Calculated properties

1. Ag4Cu5Al3 (space group P3m1): r2SCAN+rVV10 density of states within about 0.4 eV of the Fermi energy 0.254 states/eV per atom
2. Sc3IrZn2 (space group I4/mmm), I4/mmm configuration, 67% heteroatomic pairs: SCAN density of states within about 0.4 eV of the Fermi energy 0.523 states/eV per atom
3. Sc3Ti3Rh4In6 (space group Amm2): vdW-DF-C09 density of states within about 0.4 eV of the Fermi energy 0.639 states/eV per atom
4. pyrite-type PdS2 (space group Pa-3), at 4 GPa: PBEsol density of states within about 0.4 eV of the Fermi energy 0.549 states/eV per atom
5. Mn2Hg5Ga (space group Pbam): r2SCAN (remark: not the ground state; doubtful: the cells may differ in a second way, such as a distortion that only some of them made, so their differences needn't come from the stated change) density of states within about 0.4 eV of the Fermi energy 0.456 states/eV per atom, maximum local spin moment 4.168 μB
6. YScZr6Cu4 (space group I4mm): SG4 density of states within about 0.4 eV of the Fermi energy 0.934 states/eV per atom
7. Pt2NiPdS8 (space group P-1): HSE06 density of states within about 0.4 eV of the Fermi energy 0.111 states/eV per atom
8. SnSi4C7 (space group Amm2), on the lattice of GeSi4C7: r2SCAN+rVV10 density of states within about 0.4 eV of the Fermi energy 0.171 states/eV per atom
9. Cu3SbSe4 (space group Pmm2): PBEsol density of states within about 0.4 eV of the Fermi energy 0.516 states/eV per atom, energy relative to the ordered I-42m structure 52.53 meV atom⁻¹
10. Fe7Co2Al3 (space group Cm): HSE06 density of states within about 0.4 eV of the Fermi energy 0.319 states/eV per atom, DOS spin polarization near EF -28.50 %, maximum local spin moment 2.968 μB
11. Ir6CoNi (space group C2/m), moments aligned in the same direction: PBEsol density of states within about 0.4 eV of the Fermi energy 1.184 states/eV per atom, DOS spin polarization near EF -1.32 %, maximum local spin moment 0.958 μB
12. ordered Hf0.625Zr0.375N (space group P2/m), (001) plane strained biaxially by -2.25%, remaining dimensions unchanged: r2SCAN density of states within about 0.4 eV of the Fermi energy 0.265 states/eV per atom, elastic strain energy 25.72 meV atom⁻¹, mean in-plane stress σ∥ (positive = tensile) -16.12 GPa
13. LaCe2Sn3Bi6 (space group C2/m), +3% [010] uniaxial strain: HSE06 density of states within about 0.4 eV of the Fermi energy 0.721 states/eV per atom
14. TiV2NbO8 (space group P2/m): PBEsol density of states within about 0.4 eV of the Fermi energy 0.504 states/eV per atom, DOS spin polarization near EF 84.56 %, maximum local spin moment 1.236 μB
15. W11Ru (space group Immm): SOGGA density of states within about 0.4 eV of the Fermi energy 0.660 states/eV per atom
16. CuAsN2 (space group C2): WC density of states within about 0.4 eV of the Fermi energy 0.426 states/eV per atom
17. ordered TiSe1.5Te0.5 (space group P-6m2), +2.4% uniaxial deformation along [0001], cell otherwise fixed: v2-sregTM density of states within about 0.4 eV of the Fermi energy 0.602 states/eV per atom
18. Hf6PtSn (space group P-3), +4.5% biaxial strain in the (0001) plane: r2SCAN density of states within about 0.4 eV of the Fermi energy 0.802 states/eV per atom, mean in-plane stress σ∥ (positive = tensile) 8.341 GPa
19. Mg3Y3Hg3TlIn2 (space group Imm2), +1.5% shear, axes [010] and [001]: PBEsol density of states within about 0.4 eV of the Fermi energy 0.328 states/eV per atom, elastic strain energy 0.413 meV atom⁻¹, τ 0.395 GPa
20. Ir3Fe3Pd (space group Cmcm), pressure: 9 GPa: r2SCAN density of states within about 0.4 eV of the Fermi energy 0.853 states/eV per atom, maximum local spin moment 3.071 μB
21. WCr2PtN (space group P4/mmm): r2SCAN+SOC density of states within about 0.4 eV of the Fermi energy 0.733 states/eV per atom, maximum local spin moment 2.466 μB, maximum absolute m_orb over all atomic sites 0.010 μB
22. NbMo3SSe7 (space group Pm): optB88-vdW density of states within about 0.4 eV of the Fermi energy 0.328 states/eV per atom
23. ordered Mg0.5Cd0.5SiAs2 (space group Ama2): r2SCAN density of states within about 0.4 eV of the Fermi energy 0.152 states/eV per atom, energy relative to the ordered I-4 structure 114.3 meV atom⁻¹
24. Ti12HfIn3 (space group Imm2): rMS-RPBEl density of states within about 0.4 eV of the Fermi energy 1.162 states/eV per atom
25. ZrTiSi (space group Pnma), on the lattice of ZrNiSi: r2SCAN density of states within about 0.4 eV of the Fermi energy 0.734 states/eV per atom
26. TaW4S9Te (space group R3m): GFN1-xTB (tight binding) density of states within about 0.4 eV of the Fermi energy 0.251 states/eV per atom
27. Ti6Fe2Co3Ir (space group I4mm), (110) plane strained biaxially by -4.5%, remaining dimensions unchanged: r2SCAN density of states within about 0.4 eV of the Fermi energy 0.562 states/eV per atom, DOS spin polarization near EF 58.36 %, maximum local spin moment 1.343 μB
28. Ca8Pd5AuZn2 (space group Fmm2), Fmm2 configuration, 33% heteroatomic pairs: mBEEF density of states within about 0.4 eV of the Fermi energy 0.422 states/eV per atom
29. NiVO4 (space group C2/m), +3% uniaxial strain along [010]: LDA density of states within about 0.4 eV of the Fermi energy 0.396 states/eV per atom, DOS spin polarization near EF 16.89 %, maximum local spin moment 0.342 μB
30. copper manganese tin sulfide (space group Aem2): BEEF-vdW density of states within about 0.4 eV of the Fermi energy 0.282 states/eV per atom, DOS spin polarization near EF 8.28 %, maximum local spin moment 4.112 μB [measured: Cu2MnSnS4 (I-42m): ordered moment = 4.28 μB (for Mn, at 2 K, by neutron diffraction, on a single crystal)]
31. CuPdAu7 (space group P-31m): MS2 density of states within about 0.4 eV of the Fermi energy 0.358 states/eV per atom
32. Si5C (space group Fmmm): HSE06 density of states within about 0.4 eV of the Fermi energy 0.076 states/eV per atom